DFT results

PET-MAD-S 1.6 (machine-learned potential) predicts that WC-type NbN (+1% (0001) biaxial strain) has a ΔE vs. the undeformed cell of 3.979 meV atom⁻¹ and a mean in-plane stress σ∥ (positive = tensile) of 5.806 GPa.
DFT-PBE predicts that trigonal Cu6SeS5 (space group #156) (under 1.5 GPa) has an atomic volume of 17 A^3/atom.
SevenNet-l3i5 (machine-learned potential) predicts that GdYTe2 (space group P-6m2) has an atomic volume of 30 A^3/atom.
PET-OMat-S (machine-learned potential) gives tetragonal Mn3Al (space group #139) an atomic volume of 12 A^3/atom.
DFT-PBEsol predicts that rocksalt RbI (space group #225) has an orientationally averaged electronic relative permittivity εr,∞ of 2.865, a static refractive index n(0) averaged over directions of 1.693 and a Δn (ne − no) of 0.000. Experimentally, it has an electronic permittivity of 2.59 (rocksalt, long-wavelength electronic) and a refractive index of 1.6474 (at 589.3 nm).
DFT-PBE predicts that rhombohedral Al2AsSb (space group #160) has a conduction-band effective mass of 0.09 m0.
DFT-PBEsol gives orthorhombic Sc3Zr2N3O4 (space group #71) an atomic volume of 13 A^3/atom.
DFT-PBE gives tetragonal SnNiPF (space group #123) a lowest zone-centre optic mode frequency (negative when imaginary) of -103.0 cm-1.
PBE+U gives tetragonal Zn2SiO4 (space group #139) a conduction-band effective mass of 0.28 m0.
DFT-PBEsol gives trigonal Zn6S3SeTe2 (space group #156) (-0.8% (0001) biaxial strain) (remark: doubtful: the gap is so narrow that the bands may be inverted) a conduction-band effective mass of 0.11 m0.
rSCAN gives rhombohedral Li2Ag4ZnPb (space group #166) (-1.2% (0001) biaxial strain) an electronic density of states near the Fermi level (within about 0.2 eV) of 0.267 states/eV per atom.
DFT-PBEsol gives GaSb-I a shear modulus (VRH average) of 30.50 GPa, an E_VRH of 76.20 GPa, an elastic tensor component C11 of 79.64 GPa, an elastic tensor component C12 of 36.14 GPa, an elastic tensor component C44 of 38.25 GPa and a ν (Hill average) of 0.249. Experiment gives it a shear modulus of 34 GPa (polycrystal, 298 K), a Young's modulus of 88 GPa (zincblende, isotropic polycrystal average), a C11 of 90.89 GPa (zinc blende), a C12 of 40.4 GPa (ZnS type, single crystal, adiabatic), a C44 of 43.4 GPa and a Poisson's ratio of 0.248 (isotropic average of measured elastic constants).